First-principles data

RbK5Na4Lu14O26 (Pm) by r²SCANh => atomic volume 14 Å3/atom
B2 sodium fluoride by r²SCAN+rVV10 => atomic volume 11 Å3/atom [experimental value: NaF (Fm-3m): volume = 12.49 Å³/atom (341 K, diffraction)]
F4KMo (#123) by r²SCAN+U => atomic volume 19 Å3/atom
AsEu2I (#166) by r²SCAN => atomic volume 33 Å3/atom
I6LuNa3 (#5) by r²SCAN+rVV10 => atomic volume 37 Å3/atom
FeGeLi2O4 (#24) by r²SCAN+U => atomic volume 12 Å3/atom
manganese bicarbonate (#15) by r²SCAN+U+rVV10 => atomic volume 9 Å3/atom
Be4Mg3N6Ti2 (#139) by r²SCAN => atomic volume 10 Å3/atom
Pd5Bi4 (Pmm2) by r²SCAN => atomic volume 22 Å3/atom
SrLaMnO4 (Cmmm) by r²SCAN+U+rVV10 => atomic volume 13 Å3/atom
As2Co2Y (#139) by r²SCAN => atomic volume 16 Å3/atom
Cr3O5 (#2) by r²SCAN+U => atomic volume 10 Å3/atom